Compound, Symmetry, Case, Theory, Remark, net magnetic moment μ [μB/atom], experiment
PdFe, No. 123, on the lattice of NiFe, PW91, -, 1.51, "unstrained Fe0.5Pd0.5 (alloy, Fm-3m): saturation moment per atom = 1.604 μB"
Co₄B₃, No. 15, +0.5% uniaxial strain along [001], DFT (PBE), -, 0.18, -
Ba₂FeNbO₆, No. 123, +3.6% uniaxial strain along [001], DFT (r2SCAN), not the ground state, 0.47, -
CoPt₂Ni, No. 65, -, DFT (LDA), -, 0.79, -